We ran PBEsol, Reuss's bound at 300 K on Yb2Ag7 in Cmcm and found that its Reuss bulk modulus at 300 K by PBEsol is 79.1 GPa.

When Zr5Sn3Si in P63/mcm is calculated with PBEsol, Reuss's bound at 300 K, the Reuss bulk modulus at 300 K by PBEsol is 116.4 GPa.

We ran PBEsol, Reuss's bound at 300 K on Au4Tl3 in R-3m and found that its Reuss bulk modulus at 300 K by PBEsol is 68 GPa.

When Nb3Te4 in P63/m is calculated with PBEsol, Reuss's bound at 300 K, the Reuss bulk modulus at 300 K by PBEsol is 64.6 GPa. Experiment gives it a bulk modulus of 70 GPa (synchrotron powder X-ray diffraction in a diamond anvil cell).

We ran PBEsol, Reuss's bound at 300 K on BeB2C2 in P63/mmc and found that its Reuss bulk modulus at 300 K by PBEsol is 164.1 GPa.

We ran PBEsol, Reuss's bound at 300 K on TaH2 (tantalum dihydride) in P63mc and found that its Reuss bulk modulus at 300 K by PBEsol is 179 GPa.

When Nb5GaSb2 in I4/mcm is calculated with PBEsol, Reuss's bound at 300 K, the Reuss bulk modulus at 300 K by PBEsol is 172.5 GPa.

When Zn7Nb2N8 in F-43m is calculated with PBEsol, Reuss's bound at 300 K, the Reuss bulk modulus at 300 K by PBEsol is 167.7 GPa.

When Mo6Be2C7 in R3m is calculated with PBEsol, Reuss's bound at 300 K, the Reuss bulk modulus at 300 K by PBEsol is 330.6 GPa.

When BaCu6P2 in P4/mmm is calculated with PBEsol, Reuss's bound at 300 K, the Reuss bulk modulus at 300 K by PBEsol is 79.4 GPa.

We ran PBEsol, Reuss's bound at 300 K on Ac3TiBi5 in P63/mcm and found that its Reuss bulk modulus at 300 K by PBEsol is 52.6 GPa.

When BaB2C4 in Ama2 is calculated with PBEsol, Reuss's bound at 300 K, the Reuss bulk modulus at 300 K by PBEsol is 103 GPa.

We ran PBEsol, Reuss's bound at 300 K on YCuSi in P63/mmc and found that its Reuss bulk modulus at 300 K by PBEsol is 94 GPa.

We ran PBEsol, Reuss's bound at 300 K on ErInTe2 in R-3m and found that its Reuss bulk modulus at 300 K by PBEsol is 32 GPa.

When Mg2Ir5BeB2 in P4/mbm is calculated with PBEsol, Reuss's bound at 300 K, the Reuss bulk modulus at 300 K by PBEsol is 231.4 GPa.

We ran PBEsol, Reuss's bound at 300 K on NaTi3N4 in C2/m and found that its Reuss bulk modulus at 300 K by PBEsol is 199 GPa.